1. SnPbSSe (R3m): DFT-PBE volume 27.7 Å³ per atom
2. wurtzite mercury telluride: DFT-PBE volume 36.9 Å³ per atom [measured: HgTe (F-43m): volume = 33.70 Å³/atom (diffraction)]
3. MgZnSn4O10 (Amm2): MACE-MPA-0 (machine-learned potential) volume 13.5 Å³ per atom
4. B2 NiTi (Pm-3m): DFT-r2SCAN volume 13.3 Å³ per atom [measured: NiTi (P21/m): volume = 13.64 Å³/atom (diffraction)]
5. Ni3CuAl2 (P-6m2): AM05 volume 11.5 Å³ per atom
6. bcc indium: DFT-PBEsol volume 25.7 Å³ per atom [measured: In (I4/mmm): volume = 26.02 Å³/atom (diffraction)]
7. MoVS4 (P-6m2): rev-vdW-DF2 volume 17.4 Å³ per atom
8. Sn2SSe (Pmm2): CHGNet 0.3.0 (machine-learned potential) volume 26.6 Å³ per atom
9. Fe2CoNi (P4/mmm): DFT-PBEsol volume 11.0 Å³ per atom
10. Sn2C3Si3 (Cm), ε_[001] = +1.5%, uniaxial: DFT-r2SCAN volume 15.4 Å³ per atom
11. hexagonal close-packed iridium, +3% (11-20) biaxial strain: MEAM (force field) volume 14.8 Å³ per atom [measured: unstrained Ir (Fm-3m): volume = 14.15 Å³/atom (diffraction)]
12. VNbN2 (P3m1): DFT (LDA) volume 11.5 Å³ per atom
13. silver metaphosphate (AgPO3) (R3m): DFT (LDA) volume 12.1 Å³ per atom [measured: AgPO3 (P21/c): volume = 13.11 Å³/atom (diffraction)]
14. Si2GeSn (P-6m2): DFT-r2SCAN volume 24.1 Å³ per atom
15. Ta2Nb4C3N3 (P3m1): MACE-MPA-0 (machine-learned potential) volume 11.1 Å³ per atom
16. HfPt3Se8 (C2/m): PBE+D3(BJ) volume 21.8 Å³ per atom
17. TaPO5 (C2/c): CHGNet 0.3.0 (machine-learned potential) volume 13.6 Å³ per atom [measured: TaPO5 (P21/c): volume = 14.08 Å³/atom (diffraction)]
18. Cs2SnICl5 (I4mm): DFT-PBE volume 37.2 Å³ per atom
19. TaMo3S6Se2 (Pm), -2% (001) biaxial strain: GFN1-xTB (tight binding) volume 17.3 Å³ per atom
20. SnSiO4 (P2_1): SevenNet-0 (machine-learned potential) volume 18.3 Å³ per atom
21. copper(II) sulfide (CuS) (P4_2/mmc), at a pressure of 20 GPa: PET-MAD-S 1.6 (machine-learned potential) volume 14.7 Å³ per atom [measured: CuS (P63/mmc) at ambient pressure: volume = 17.01 Å³/atom (diffraction)]
22. Si2CO2 (I-4m2): PBE+D3(BJ) volume 10.7 Å³ per atom
23. Tl2Al2SO3 (R-3m): DFT (LDA) volume 18.9 Å³ per atom
24. LaRe3Si2 (P6/mmm): SevenNet-l3i5 (machine-learned potential) (remark: doubtful: it relaxed to a cell whose proportions differ from the given one's by over 8%) volume 17.7 Å³ per atom